Computed values

Crystal, Symmetry, System, expt., Method, Remark, Result
ZrGeO4, I41/a, +6.75% shear strain between [100] and [001], -, DFT (PBEsol), doubtful, hole conductivity effective mass (directional harmonic mean) 1.269 mₑ
diindium trioxide (In2O3), C2/m, at 15 GPa, "In2O3 (cubic, Ia-3) at ambient pressure: band gap 2.8 eV", DFT (PBEsol), -, calculated smallest valence-to-conduction band gap at the same k-point 1.115 eV
Ba2PtNiS6, Fm-3m, -, -, DFT (PBEsol), -, bulk modulus K 84 GPa
La2CrRu3P4, P-4m2, -, -, rMGGAC, doubtful, average DOS within approximately ±0.2 eV of the Fermi level 0.526 states/eV per atom
high-temperature hexagonal barium aluminum oxide, -, +1.2% uniaxial strain along [0001], "BaAl2O4 (P63): optical gap 6.5 eV (roughly, at 10 K, by ultraviolet excitation spectroscopy, on a powder)", hybrid DFT (HSE06), -, calculated band-gap energy 5.64 eV
GaSiGe2C3N, Pm, -, -, DFT (r2SCAN), -, m_e* 0.36 mₑ
GeSi12C, R3m, -, -, DFT (r2SCAN), -, volume 18.9 Å^3/atom
Nb4O5, P42/nmc, -1.2% biaxial strain in the (100) plane, unstrained Nb4O5 (P42/nmc): volume 11.83 Å³/atom (diffraction), DFT (r2SCAN), -, volume 11.7 Å^3/atom